DFT-r2SCAN predicts that BaS2 (space group I4/mcm) has a mass density of 4.018 g/cc, a mean NN distance of 2.499 angstrom, an a of 6.368 angstrom, a c-axis length of 8.214 angstrom and an average distance from the Ba site to its 8 nearest neighbors of 3.273 angstrom. As measured, BaS2 (YbS2 type, C2/c) has a density of 3.84 g/cm³ (single crystal, X-ray density, X-ray diffraction).
rVV10 predicts that LiS8 (space group C2/m) has a mass density of 2.268 g/cc, a mean NN distance of 1.997 angstrom, an a of 10.36 angstrom, a cell length b of 7.759 angstrom, a c-axis length of 5.234 angstrom and a conventional unit cell angle β of 113.5 deg.
DFT-r2SCAN predicts that ordered In0.75Ga0.25 (space group I4/mmm) has a mass density of 7.102 g/cc, a mean NN distance of 3.141 angstrom, an a of 4.442 angstrom, a c-axis length of 9.816 angstrom and an average distance from the Ga site to its 12 nearest neighbors of 3.253 angstrom.
DFT-PBEsol predicts that PdSeO4 (space group C2/c) has a mass density of 4.366 g/cc, a mean NN distance of 1.742 angstrom, an a of 7.814 angstrom, a cell length b of 6.410 angstrom, a c-axis length of 7.665 angstrom and a conventional unit cell angle β of 98.81 deg. Measurements on it find a = 8.171, b = 5.286, c = 8.115 Å (single crystal, single-crystal X-ray diffraction, on the paper's own axes).